Computed values

With GW (G0W0 from PBE), we obtain for GaAl2As3 (P3m1) (constrained to the GaAl2P3 lattice) a theoretical bandgap energy of 1.76 eV. Calculations on Ba2PtH6 (Cmce) with HSE06@PBE yield a theoretical bandgap energy of 2.44 eV. With HSE06@PBE, we obtain for ordered Ga1.5Al0.5O3 (R32) (R32 configuration, 50% heteroatomic pairs) a theoretical bandgap energy of 5.04 eV. In the lab, Ga1.5Al0.5O3 (alloy, monoclinic beta, C2/m) shows a band gap of 5.15 eV (film, XPS energy loss onset). Calculations on LiBa2LaTi4O12 (I4/mmm) with r2SCAN0 yield a theoretical bandgap energy of 4.49 eV. Calculations on Ti2W2AlC3 (P3m1) (+1.5% equibiaxial strain in (0001)) with r²SCAN yield a theoretical bandgap energy of 0.00 eV. With revPBE, we obtain for InGaAl2O6 (R3) (+3% uniaxial strain along [11-20]) a theoretical bandgap energy of 3.06 eV. With GGA-PBEsol, we obtain for barium aluminum tantalate (P4/mmm) (-1% equibiaxial strain in (001)) a theoretical bandgap energy of 0.80 eV. With HSE, we obtain for ilmenite magnesium metastannate a theoretical bandgap energy of 4.43 eV. When MgSnO3 (phase not stated) is measured, the optical gap is 3.38 eV (film, direct allowed, spray-deposited from 1:1 Mg:Sn solution, annealed at 500 C, Tauc plot). Calculations on alpha-cristobalite gallium(III) phosphate (uniaxial strain ∥ [010]: +1.6%, transverse dimensions constant) with B3LYP yield a theoretical bandgap energy of 6.72 eV. Experiment gives unstrained GaPO4 (P3121) a band gap of 7.1 eV. Calculations on ordered AlAs0.5Sb0.5 (P3m1) with HSE06@PBE yield a theoretical bandgap energy of 1.07 eV. With rSCAN, we obtain for GeNb3C3Sn (Pmm2) (constrained to the GePb3C3Sn lattice) a theoretical bandgap energy of 0.00 eV. Calculations on AlBNAs (R3m) with PBE0@PBE yield a theoretical bandgap energy of 1.54 eV. Calculations on ordered Li0.8Na0.2F (I4/mmm) ([001]–[100] shear strain: +2.25%) with HSE06+D3(BJ) yield a theoretical bandgap energy of 10.23 eV. Calculations on Pb2AlNbO6 (P4/mmm) with GGA-PBEsol yield a theoretical bandgap energy of 0.81 eV. With rSCAN, we obtain for Heusler LiRhGa2 a theoretical bandgap energy of 0.00 eV. Experiment gives it a band gap of 0 eV (a metal, no gap). With HSE, we obtain for Nb3VO8 (Cmmm) (uniaxial strain ∥ [010]: -3%, transverse dimensions constant) (remark: not the ground state) a theoretical bandgap energy of 0.00 eV. With r²SCAN, we obtain for Sn2WMoSe8 (Imm2) a theoretical bandgap energy of 0.00 eV. With r2SCAN+rVV10, we obtain for HgCl (I4/mmm) a theoretical bandgap energy of 2.66 eV. Measurements on it find a band gap of 3.5 eV. Calculations on matlockite-type BaFCl with GLLB-SC yield a theoretical bandgap energy of 9.58 eV. With TPSS, we obtain for HfNb5CN5 (P3m1) (at 8 GPa) a theoretical bandgap energy of 0.00 eV. Calculations on TiRuNiIr (P4mm) (constrained to the TiRuNiAl lattice) with GGA-PBE yield a theoretical bandgap energy of 0.00 eV. With revPBE, we obtain for ordered Mg0.5Cd0.5Te (P4/mmm) a theoretical bandgap energy of 0.00 eV. Calculations on phosphorus(III) iodide (R-3) with PBEsol+D3(BJ) yield a theoretical bandgap energy of 1.90 eV. With LDA (VWN), we obtain for nickel sulphide (Fm-3m) a theoretical bandgap energy of 0.00 eV. Experimentally, NiS (hexagonal NiAs-type, low-temperature phase, P63/mmc) has a band gap of 0.15 eV (single crystal, optical reflectivity).